First-principles data

| Compound | Space group | Case | experiment | Method | Remark | Calculated band gap [eV] |
|---|---|---|---|---|---|---|
| monoclinic Sr3V2O8 (strontium orthovanadate) | C2 | - | Sr3V2O8 (rhombohedral, R-3m): optical gap = 3.85 eV (fundamental absorption boundary, optical absorption) | HSE06 hybrid DFT | - | 5.26 |
| CdAt2 | P-3m1 | sheet, 2 layers | - | HSE06+D3 | - | 2.53 |
| (10-10)-oriented rhombohedral Ba2NF surface | R-3m | d_slab = 3.4 Å | - | DFT (PBEsol) | doubtful: the gap is so narrow that the bands may be crossed or inverted | 0.03 |
| tetragonal intermetallic Ta2Pt2AlIn | P-4m2 | - | - | HSE06 hybrid DFT | - | 1.36 |
| rhombohedral copper silver iridium bromide CuAgIrBr6 | R3 | - | - | r2SCAN+D3(BJ) | - | 0.00 |
| monoclinic yttrium nickel telluride Y3NiTe | P21/m | - | - | r2SCAN meta-GGA | - | 0.00 |
| (001)-oriented monoclinic scandium iridium oxide ScIrO4 surface | P21/c | d_slab = 3.5 Å | - | HSE06 hybrid DFT | - | 1.84 |
| (11-20)-oriented trigonal hafnium zirconium bismuth phosphide Hf3ZrBi2P2 surface | P3m1 | d_slab = 7.6 Å | - | r2SCAN meta-GGA | - | 0.00 |
| (110)-oriented orthorhombic intermetallic WPd4Au surface | Pmmm | d_slab = 9.1 Å | - | HSE12 | - | 0.00 |
| CuZnP2O7 | C2/c | - | - | HSE06 hybrid DFT | - | 3.56 |
| triclinic aluminum indium gallium phosphide AlIn3Ga6P10 | P1 | - | - | DD-r2SCANH | - | 2.34 |
| CaPd3Al2 | P6/mmm | - | - | HSEsol | - | 0.00 |
| (110)-oriented tetragonal intermetallic Sc2HfIn surface | P4/mmm | d_slab = 6.9 Å | - | DFT-LDA | - | 0.00 |
| Cu2In | Cmcm | (001) surface, 6.4 Å film | - | HSE06 hybrid DFT | - | 0.00 |
| (10-10)-oriented rhombohedral intermetallic Pd2NiAu surface | R-3m | d_slab = 6.4 Å | - | DFT-LDA | - | 0.00 |
| (100)-oriented tetragonal Li2EuGeS4 surface | I-42m | d_slab = 9.7 Å | bulk Li2EuGeS4 (tetragonal, I-42m): band gap = 2.54 eV | r2SCAN meta-GGA | - | 0.49 |
| monoclinic manganese copper tin sulfide MnCuSn2S6 | Pm | - | - | HSE06 hybrid DFT | - | 0.00 |
| orthorhombic SrIrSi2Ge | Fmm2 | - | - | DFT (PBEsol) | - | 0.00 |
| SrBiAs | Cmcm | (001) surface, 10.8 Å film | - | DFT (PBEsol) | - | 0.00 |
| (110)-oriented orthorhombic strontium bismuth oxide Sr3Bi2O surface | Cmcm | d_slab = 7.5 Å | - | HSE06 hybrid DFT | - | 0.00 |
| trigonal intermetallic Cu6Ru6NbIr3 | P3m1 | - | - | DFT (PBEsol) | - | 0.00 |
| tetragonal MoP (molybdenum monophosphide) | I41md | (110) face, d_slab = 7.9 Å | bulk MoP (P-6m2): band gap = 0 eV (a metal, no gap) | HSE06 hybrid DFT | - | 0.00 |
| (11-20)-oriented trigonal zirconium tantalum aluminum carbide Zr3Ta2AlC2 surface | P3m1 | d_slab = 4.7 Å | - | MGGAC | - | 0.00 |
| (100)-oriented orthorhombic Nb3MoCN2 surface | Immm | d_slab = 8.7 Å | - | HISS | - | 0.00 |
| (010)-oriented monoclinic In3GaN2As2 surface | Cm | d_slab = 5.7 Å | - | HISS | - | 1.60 |
| MgLaPd2Al | P4/nmm | (100) surface, 8.5 Å film | - | HSE06 hybrid DFT | - | 0.00 |
| (010)-oriented orthorhombic nickel silicide Ni5Si surface | Cmmm | d_slab = 5.1 Å | - | r2SCAN meta-GGA | - | 0.00 |
| tetragonal cerium palladium silicide CePd2Si2 | I4/mmm | - | band gap = 0 eV (a metal, no gap) | HISS | - | 0.00 |
| (100)-oriented monoclinic intermetallic AuAg4In surface | C2/m | d_slab = 4.3 Å | - | r2SCAN+SOC | - | 0.00 |
| (110)-oriented tetragonal intermetallic Ti3Zn2Ga surface | P4/mmm | d_slab = 5.9 Å | - | r2SCAN meta-GGA | - | 0.00 |
| Sc2PdCu2 | I4/mmm | (100) surface, 9.9 Å film | - | HSE06 hybrid DFT | - | 0.00 |
| HgZnSSe | Cm | - | - | CAM-B3LYP | - | 3.49 |